DFT results

| Formula | Space group | System | Method | Result | observed |
|---|---|---|---|---|---|
| Al3Ga2P3Sb2 | #44 | - | r2SCAN | lattice constant a 4.058 Å; lattice constant b 20.28 Å; lattice constant c 5.741 Å | - |
| Al3InRh4 | #123 | - | r2SCAN | lattice constant a 4.265 Å; lattice constant c 6.201 Å; density 8.940 g/cm³; mean distance to the nearest neighbour 2.615 Å; mean distance from In to its 8 nearest neighbours 2.683 Å | - |
| Bi2Pd4Ca | #136 | Ca-site Hf (Hf_Ca), 1 in 4 | r2SCAN | lattice constant a 7.827 Å; lattice constant c 4.664 Å; mean distance from the doped site to its 18 nearest neighbours 3.534 Å; change in volume per atom -1.677 % | - |
| Cu3SbS4 | #215 | Cu-site Pt (Pt_Cu), 1 in 12 | r2SCAN | lattice constant a 5.391 Å; mean distance from the doped site to its 4 nearest neighbours 2.331 Å; change in volume per atom 1.029 % | - |
| Zn9ScMg2 | #12 | - | r2SCAN | lattice constant a 8.903 Å; lattice constant b 5.140 Å; lattice constant c 8.789 Å | - |
| shandite-type Sn2Co3S2 | - | - | PBEsol | lattice constant a 5.290 Å; lattice constant c 12.98 Å | a = 5.375, c = 13.189 Å (powder XRD) |
| AlB2 | P6/mmm | - | r2SCAN | lattice constant a 2.994 Å; lattice constant c 3.259 Å | a = 3.005, c = 3.245 Å |
| PtRu | #166 | - | r2SCAN | lattice constant a 2.733 Å; lattice constant c 13.37 Å; density 17.05 g/cm³; mean distance to the nearest neighbour 2.731 Å; shortest distance between two atoms 2.731 Å | - |
| SiC | P3m1 | Ru substituting for Si (site 5 of 5), 1 in 20 | r2SCAN | lattice constant a 3.090 Å; lattice constant c 12.66 Å; mean distance from the doped site to its 4 nearest neighbours 1.984 Å; change in volume per atom 1.358 % | - |
| InPtMg | #107 | - | r2SCAN | lattice constant a 3.483 Å; lattice constant c 8.851 Å; density 10.34 g/cm³; mean distance to the nearest neighbour 2.795 Å; shortest distance between two atoms 2.793 Å | - |
| Zn2Sr2Sb2O | #194 | - | r2SCAN | lattice constant a 4.457 Å; lattice constant c 19.68 Å | - |
| Hf2S | #194 | Hf-site Nb (Nb_Hf), 1 in 16 | r2SCAN | lattice constant a 3.362 Å; lattice constant c 11.70 Å; mean distance from the doped site to its 3 nearest neighbours 2.560 Å; change in volume per atom -0.839 % | - |
| 6R-TaS2 | R3m | Nb substituting for Ta (site 2 of 2), 25% Nb | r2SCAN+D3(BJ) | lattice constant a 3.343 Å; lattice constant c 35.70 Å; mean distance from the doped site to its 6 nearest neighbours 2.474 Å; change in volume per atom -0.054 % | - |
| CuPd14Mn | #123 | Pd-site Pt (Pt_Pd) (site 4 of 5), 1 in 28 | r2SCAN | lattice constant a 5.491 Å; lattice constant c 7.817 Å; mean distance from the doped site to its 12 nearest neighbours 2.729 Å; change in volume per atom 0.051 % | - |
| AlPdPt2 | #69 | Al-site Sn (Sn_Al), 1 in 8 | r2SCAN | lattice constant a 7.685 Å; lattice constant b 7.755 Å; lattice constant c 7.987 Å; mean distance from the doped site to its 12 nearest neighbours 2.822 Å; change in volume per atom 1.449 % | - |
| AlGa6La | #123 | Ga-site Sn (Sn_Ga) (next to 2 Al and 3 Ga), 1 in 24 | r2SCAN | lattice constant a 4.711 Å; lattice constant c 7.337 Å; mean distance from the doped site to its 5 nearest neighbours 2.767 Å; change in volume per atom 1.902 % | - |